Computed values

We ran DFT (PBE) on HfC (P63mc, No. 186) and found that its volume per atom is 15.7 A^3/atom.

When Pt6FeNi7 (P4/mmm, No. 123) is calculated with DFT (PBE), the volume per atom is 13.1 A^3/atom.

When Mn2Co4GeSb (R-3m, No. 166) is calculated with rVV10, the volume per atom is 12.9 A^3/atom.

We ran DFT (PBE) on YNi2P2 (I4/mmm, No. 139) and found that its volume per atom is 14.2 A^3/atom.

We ran DFT (PBEsol) on RuCuTi2 (P4/mmm, No. 123) and found that its volume per atom is 14.0 A^3/atom.

When AgAl (R-3m) (-1% uniaxial strain along [1-100]) is calculated with DFT (PBEsol), the volume per atom is 16.2 A^3/atom.

When wurtzite InAs (P63mc) is calculated with DFT (LDA), the volume per atom is 27.5 A^3/atom. Experimentally, InAs (F-43m) has a volume of 27.79 Å³/atom (diffraction).

We ran DFT (r2SCAN) on NiAs-type CrSb (10 GPa) (remark: doubtful) and found that its volume per atom is 19.0 A^3/atom. Measurements on CrSb (P63/mmc) at ambient pressure find a volume of 19.88 Å³/atom (diffraction).

When Al4Te2SeS (P3m1) (at 4 GPa) is calculated with PBE+D3(BJ), the volume per atom is 24.1 A^3/atom.

When MnNiS2 (R-3m, No. 166) is calculated with DFT (LDA), the volume per atom is 13.1 A^3/atom.

When ordered Ta0.25Nb0.75N (Pm, No. 6) (uniaxial [010] strain of +1%) is calculated with PET-OMat-S (machine-learned potential), the volume per atom is 13.3 A^3/atom.

We ran DFT (PBEsol) on La2TiFeS6 (Fm-3m, No. 225) and found that its volume per atom is 18.7 A^3/atom.

When rock-salt TaC (Fm-3m) is calculated with DFT (PBE), the volume per atom is 11.1 A^3/atom. Experiment gives TaC (Fm-3m) a volume of 11.04 Å³/atom (diffraction).

We ran PET-OMat-S (machine-learned potential) on LiInPI (R3m, No. 160) (0.5 GPa) and found that its volume per atom is 25.8 A^3/atom.

When K4ZnP2 (R-3m, No. 166) (biaxially strained by +0.5% in the (0001) plane) is calculated with DFT (PBE), the volume per atom is 35.0 A^3/atom. In the lab, unstrained K4ZnP2 (R-3m) shows a volume of 34.53 Å³/atom (diffraction).

We ran DFT (PBEsol) on LiPtIn2 (Fm-3m, No. 225) and found that its volume per atom is 17.3 A^3/atom.

When Hf2Zr3Ti3N8 (P2/m, No. 10) (biaxially strained by -1.5% in the (001) plane) is calculated with vdW-DF-cx, the volume per atom is 10.7 A^3/atom.

We ran MACE-MPA-0 (machine-learned potential) on PbCd5S2Se4 (Cm, No. 8) (uniaxial [010] strain of +0.75%) and found that its volume per atom is 30.4 A^3/atom.

When AlBN2 (Pmm2, No. 25) (3 GPa) is calculated with r2SCAN+rVV10, the volume per atom is 10.1 A^3/atom.

When Sn2GeSiO8 (C2, No. 5) (biaxially strained by -0.5% in the (001) plane) is calculated with MACE-MPA-0+D3(BJ) (machine-learned potential), the volume per atom is 16.1 A^3/atom.

When NbWSe4 (P-6m2, No. 187) is calculated with rVV10, the volume per atom is 22.1 A^3/atom.

When ordered In0.5Ga0.5Sb (Cm, No. 8) is calculated with DFT (PBE), the volume per atom is 26.1 A^3/atom.

We ran MACE-MPA-0 (machine-learned potential) on Ni3ISn2N (R3m, No. 160) (uniaxial [1-100] strain of -0.5%) and found that its volume per atom is 17.3 A^3/atom.

We ran DFT (PBEsol) on GeBiSbSe4 (I-4m2) and found that its volume per atom is 26.0 A^3/atom.

We ran MACE-MPA-0+D3(BJ) (machine-learned potential) on Be3Cd2Zn2Te7 (R3m, No. 160) and found that its volume per atom is 27.3 A^3/atom.

When LiBiO2 (P4mm, No. 99) (biaxially strained by +4.5% in the (100) plane) is calculated with PBE+D3(BJ), the volume per atom is 14.3 A^3/atom. Experimentally, unstrained LiBiO2 (Ibam) has a volume of 14.51 Å³/atom (diffraction).

When LiC (P-6m2) is calculated with MACE-MPA-0 (machine-learned potential) (remark: doubtful: it relaxed to a cell whose proportions differ from the given one's by over 8%), the volume per atom is 8.6 A^3/atom. Measurements on LiC (Immm) find a volume of 11.99 Å³/atom (diffraction).

We ran DFT (PBEsol) on MgZn3S4 (Pm) and found that its volume per atom is 20.0 A^3/atom.

We ran DFT (PBE) on MnCoF4 (Cmm2, No. 35) (uniaxial [010] strain of -1.6%) and found that its volume per atom is 12.6 A^3/atom.

We ran DFT (PBE) on RbLaZr2O6 (Amm2) (+1.6% biaxial strain in the (001) plane) and found that its volume per atom is 15.0 A^3/atom.

When ScInGa2O6 (R3, No. 146) (biaxially strained by +2.4% in the (0001) plane) is calculated with DFT (PBE), the volume per atom is 11.7 A^3/atom.

We ran PET-MAD-S 1.6+D3(BJ) (machine-learned potential) on K4Ag2AsBi (Amm2, No. 38) (biaxially strained by +1.5% in the (001) plane) and found that its volume per atom is 32.2 A^3/atom.